First-principles data

compound; space group; system; theory; workfunction [eV]; expt.
NiFeB2(010); Pmn21; 10.2-Å-thick slab; DFT (r2SCAN); 4.40; -
dhcp cobalt(0001); -; 13.9-Å-thick slab; DFT (PBEsol); 5.10; Co (hcp, P63/mmc): work function 5.1 eV ((0001) face, 300 K, photoemission)
Ir3Zr; -; (111) thin film, ca. 9 Å thick; DFT (PBEsol); 4.85; -
PbAlZr4(11-20); P-6m2; 5.0-Å-thick slab; DFT (PBEsol); 4.10; -
cobalt disilicide (CoSi2); -; (110) thin film, t ≈ 10 Å, outermost Co atoms replaced with Mo; DFT (PBE); 4.78; -
IrTiO4(010); P21/c; 4.8-Å-thick slab; DFT (PBE); 6.03; -
ZnMg2(101); I4/mmm; 6.2-Å-thick slab; DFT (PBE); 3.56; -
Sn4CuPd3(10-10); P-3m1; 3.6-Å-thick slab; optB88-vdW; 4.44; -
Ti3SnS8; P-3m1; sheet, 2 layers; DFT (LDA); 6.30; -
titanium nitride (TiN); -; (110) face, 10.3-Å-thick slab; WC; 2.90; TiN (Fm-3m): work function 4.7 eV
copper (Cu); -; (111) face, 16.8-Å-thick slab; PBE+D3; 4.76; work function 4.94 eV (fcc, (111) face, photoemission spectral width with He I)
Al4RhCo(11-20); R-3m; 6.1-Å-thick slab; DFT (PBE); 4.35; -
VRuO4(100); Cmmm; 6.5-Å-thick slab; DFT (PBEsol); 5.20; -
VNbC(11-20); P3m1; 4.5-Å-thick slab; DFT (LDA); 3.81; -
MoTi; -; (010) thin film, ~12 Å thick ({110} of the parent cubic lattice), outermost Ti replaced by Ta; DFT (PBEsol); 4.83; -
InScN2(110); P4/mmm; 6.8-Å-thick slab; DFT (LDA); 4.08; -